V2Ti2Si3Ge in Pm by MACE-MPA-0 (machine-learned potential) => lowest optical phonon at the zone centre (negative if imaginary) 126.3 cm⁻¹
InP3O9 in Cc, -0.8% biaxial strain in the (001) plane by GGA-PBE => calculated smallest direct gap 4.421 eV
AgCuAu2Na12O8 in Amm2 by HSEsol => calculated smallest direct gap 2.920 eV
In2CO in R-3m, -1.6% strain applied along the [0001] axis by SevenNet-l3i5 (machine-learned potential) => energy relative to the unstrained cell 1.625 meV/atom, uniaxial stress, positive in tension -2.298 GPa
CrTaN2 in Imm2, in the unit cell of TaNbN2 by optB88-vdW => calculated band gap 0.00 eV
Zr2LaNaO6 in P4/mmm by SevenNet-0 (machine-learned potential) (remark: without LO-TO splitting) => top optical phonon 751 cm⁻¹
Ag4Cu5Sn2Sb in Cm, -3% biaxial strain in the (001) plane by GGA-PBEsol => lattice constant a 14.05 Å, lattice constant b 3.979 Å, lattice constant c 7.836 Å, density 9.760 g/cm³, mean distance to the nearest neighbour 2.705 Å, shortest distance from Sb to its first shell of neighbours 2.672 Å
MoTiTe4 in P-6m2, sheared by +2.25% between the [1-100] and [11-20] axes by rev-vdW-DF2 => density of states within about 0.2 eV of the Fermi level 0.344 states/eV per atom, energy relative to the unstrained cell 1.218 meV/atom, shear stress 0.666 GPa
MoIrO5 in Amm2, -1.5% isotropic strain within the (001) plane by SevenNet-l3i5 (machine-learned potential) => energy relative to the unstrained cell 10.02 meV/atom, mean in-plane stress, positive in tension -8.230 GPa
VHfS4 in P21/m by LDA (VWN) => net moment 0.17 μB per atom
Zn3Hg2CdO6 in Cm, +3% biaxial strain in (100), no Poisson relaxation by GGA-PBEsol => mean distance to the nearest neighbour 2.072 Å, shortest distance from Cd to its first shell of neighbours 2.191 Å, longest distance from Cd to its first shell of neighbours 2.239 Å
Ga2NbSbO8 in Cm, on the lattice of Al2NbSbO8 by r2SCAN+D3(BJ) => mean electronic relative permittivity 3.905, long-wavelength refractive index (mean over directions) 1.976
ordered W0.5Mo0.5S2 in P-6m2, +2% isotropic strain within the (0001) plane by PBE+D3(BJ) => lattice constant a 3.214 Å, lattice constant c 12.02 Å, density 6.300 g/cm³, mean distance to the nearest neighbour 2.417 Å, shortest distance from W to its first shell of neighbours 2.420 Å, longest distance from W to its first shell of neighbours 2.420 Å
Ba4ZrSnO8 in C2/m by WC => volume 16.5 Å³ per atom
L10 NiFe in P4/mmm by RPBE => volume 11.7 Å³ per atom [lab value: volume 11.49 Å³/atom (diffraction)]
SbNb2AsO10 in Pm by BLYP => density of states within about 0.4 eV of the Fermi level 0.084 states/eV per atom
PbGaLa in P63/mmc, in the unit cell of LaCuPb by GGA-PBE => calculated band gap 0.00 eV
PdMnAs2O7 in C2/c by PBE+U => energy of formation -1.56 eV per atom
Mo2WN3 in P-6m2 by GGA-PBEsol => density of states within about 0.4 eV of the Fermi level 0.453 states/eV per atom
In2PAs in P-4m2 by SevenNet-l3i5 (machine-learned potential) => shear modulus (Hill average) 26.60 GPa, Young's modulus (Hill average) 68.01 GPa, elastic constant C11 87.97 GPa, elastic constant C12 25.63 GPa, elastic constant C13 37.85 GPa, elastic constant C33 81.74 GPa
Ti2SnCa3O9 in Cmmm by GGA-PBEsol => hole mass (harmonic mean over directions) 1.201 m_e
GeBi2Te4 in R-3m, -3% biaxial strain in (0001), no Poisson relaxation by rVV10 (remark: without LO-TO splitting) => top optical phonon 151 cm⁻¹ [lab value: unstrained GeBi2Te4 (R-3m): highest zone-centre phonon 159.8 cm⁻¹ (single crystal, 4 K, Raman scattering)]
Pb2Cu4Zr3 in P-62m by SevenNet-0 (machine-learned potential) => elastic constant C44 40.01 GPa, Poisson's ratio (Hill average) 0.408, longitudinal speed of sound in a polycrystal 3.526 km/s, transverse speed of sound in a polycrystal 1.391 km/s, elastic Debye temperature 177.3 K
tantalum pentoxide in Pbam, +2.4% isotropic strain within the (010) plane by GGA-PBE => volume 18.4 Å³ per atom [lab value: unstrained Ta2O5 (Pmmm): volume 12.73 Å³/atom (diffraction)]
AuMnV6Tb2 in P4mm by GGA-PBE => energy of formation 0.17 eV per atom
Pb2TeS in R-3m, +1.5% biaxial strain in the (0001) plane by PET-OMat-S (machine-learned potential) => lowest optical phonon at the zone centre (negative if imaginary) -29.70 cm⁻¹
Mn2MgTe3 in P-3m1 by SevenNet-l3i5 (machine-learned potential) => volume 25.2 Å³ per atom
LaScAl2O6 in R32 by SevenNet-0+D3(BJ) (machine-learned potential) => energy of formation -3.34 eV per atom
Al2Ru in I4/mmm by PW91 => calculated band gap 0.00 eV [lab value: Al2Ru (Fddd): band gap 0.3 eV (polycrystal, 95% dense, Arrhenius fit of resistivity above 500 K)]
GaB3N3P in Pmm2, at 8 GPa by HSE06@PBE => calculated smallest direct gap 2.579 eV
LiRh2As in Fm-3m, at 6 GPa by PET-OMat-S (machine-learned potential) => volume 12.6 Å³ per atom
tellurium monoiodide, freestanding sheet by HSE06@PBE => calculated band gap 1.51 eV